DFT results

| compound | space group | case | measured | functional | remark | cell volume per atom [A^3/atom] |
|---|---|---|---|---|---|---|
| Al2NP | P3m1 | at 5 GPa | - | DFT-HSE06 | - | 14.3 |
| Cs2SeI4 | I4/mmm | - | - | PET-OMAD-S+D3(BJ) (machine-learned potential) | - | 44.3 |
| ordered Sc0.5Al0.5N | Pmmn | +1.5% uniaxial strain along [100] | - | rSCAN | - | 10.0 |
| InGaPAs | Pmm2 | -3.6% uniaxial strain along [001] | - | PET-OMat-S+D3(BJ) (machine-learned potential) | - | 23.9 |
| MgLaPtGe2 | I-4m2 | - | - | DFT-r2SCAN | - | 20.0 |
| cubic GaN | - | -3% uniaxial strain along [111] | unstrained GaN (P63mc): volume = 11.52 Å³/atom (diffraction) | GFN1-xTB (tight binding) | - | 12.7 |
| In4GaAs4Sb | I-4m2 | +1.5% biaxial strain in the (001) plane | - | PET-OMAD-S (machine-learned potential) | - | 28.6 |
| Mg2Cu3Sb | P-3m1 | - | - | optPBE-vdW | - | 17.1 |
| CaAl2C2 | P-3m1 | - | - | DFT-PBEsol | - | 12.8 |
| HfSe3 | P2_1/m | - | - | HSE06+D3(BJ) | - | 22.3 |
| TiZn2Si | P4/mmm | +2% biaxial strain in the (001) plane | - | MACE-MPA-0 (machine-learned potential) | - | 14.7 |
| Al3NPAs | Imm2 | - | - | PET-OMat-S (machine-learned potential) | - | 17.4 |
| Cu2SnS3 | Imm2 | +1% biaxial strain in the (001) plane | unstrained Cu2SnS3 (Cc): volume = 20.06 Å³/atom (293 K, diffraction) | MACE-MPA-0 (machine-learned potential) | - | 20.5 |
| HfTi2C3 | P3m1 | - | - | DFT-HSE06 | - | 14.0 |
| KInCl4 | I-4 | - | - | DFT-HSE06 | doubtful: it relaxed to a cell whose proportions differ from the given one's by over 8% | 38.4 |
| Ba2Pd2SiGe5 | Amm2 | - | - | vdW-DF2 | - | 24.6 |
| Nb2TaMo | Fm-3m | - | - | SevenNet-0 (machine-learned potential) | - | 17.6 |
| Au2ZnSnS3Te | Cm | - | - | DFT-r2SCAN | - | 25.0 |
| ordered Sn0.5Ge0.2Si0.3 | Imm2 | -0.8% biaxial strain in the (100) plane | - | MACE-MPA-0 (machine-learned potential) | - | 27.7 |
| Sc6As2PSe3 | C2/m | - | - | DFT-r2SCAN | - | 20.1 |
| Li6PN | P-6m2 | 1 + 1 superlattice | - | PET-OMat-S+D3(BJ) (machine-learned potential) | - | 10.8 |
| Hf2V2CN3 | P4/mmm | - | - | DFT-r2SCAN | doubtful | 10.7 |
| CrRh | Pmma | - | - | HSE03 | - | 12.4 |
| Sr2AuP | R-3m | - | - | PBEsol+D3(BJ) | - | 28.6 |